DFT results

We ran BEEF-vdW on chalcopyrite copper iron sulfide and found that its lattice parameter a is 5.320 Å and its c is 10.496 Å. In experiments on it, a = 5.299, c = 10.434 Å (chalcopyrite). When NiYSi₃ in Cmmm is calculated with r2SCAN+rVV10, the lattice parameter a is 3.914 Å, the lattice parameter b is 20.907 Å and the c is 3.945 Å. In the lab, NiYSi3 (Cmmm) shows a = 3.93, b = 21.021, c = 3.96 Å (single crystal, single-crystal X-ray diffraction, on the paper's own axes).